| crystal | symmetry | case | method | remark | result | lab value |
|---|---|---|---|---|---|---|
| Ti3CN2 | Immm | -2.4% biaxial strain in the (001) plane | GFN1-xTB (tight binding) | - | volume 9 Å³/atom | - |
| HfSeTe | - | 2D slab | PET-OMAD-S (machine-learned potential) | without LO-TO splitting | highest zone-center phonon frequency 207 cm-1 | - |
| Mg2SiO4 | Fd-3m | +5.4% shear strain between [001] and [110] | PBE | - | mean distance to the nearest neighbour 1.791 Å; shortest distance from Si to its first shell of neighbours 1.675 Å; longest distance from Si to its first shell of neighbours 1.686 Å | - |
| ZnNaCO3F | P-6m2 | - | HSE06@PBE | - | calculated smallest direct gap 3.902 eV | - |
| half-Heusler TiPtSn | F-43m | - | PET-OMat-S (machine-learned potential) | - | volume 20 Å³/atom | volume = 19.48 Å³/atom (diffraction) |
| AlBi2ScO6 | R3 | - | PBEsol | - | density 6.742 g/cm³; mean distance to the nearest neighbour 1.978 Å; lattice constant a 5.244 Å; lattice constant c 18.18 Å; mean distance from the Bi site to its 6 nearest neighbours 2.745 Å | - |
| Cu4AuPd3 | Pmm2 | - | EAM (force field) | - | shear modulus (Hill average) 36.35 GPa; Young's modulus (Hill average) 100.6 GPa; Poisson's ratio (Hill average) 0.384; longitudinal speed of sound in a polycrystal 4.067 km/s; transverse speed of sound in a polycrystal 1.767 km/s; elastic Debye temperature 248.1 K | - |
| GaAlO3 | Cm | - | PBEsol | doubtful | hole mass (harmonic mean over directions) 2.987 m_e | - |
| ordered Zn0.5Cd0.5Te | P3m1 | -2.25% uniaxial strain along [11-20] | PBE | - | volume 33 Å³/atom | - |
| Hf3S5Te | - | 2D slab, +3% biaxial strain in its plane | r²SCAN | doubtful | ionization energy 6.4 eV | - |
| AlCuCs2Br6 | P4/mmm | - | PET-OMAD-S (machine-learned potential) | - | volume 29 Å³/atom | - |
| Co4Li3O4F3 | I4/mmm | +2% biaxial strain in the (001) plane | PET-OMat-S (machine-learned potential) | - | energy relative to the unstrained cell 4.904 meV/atom; mean in-plane stress, positive in tension 3.956 GPa | - |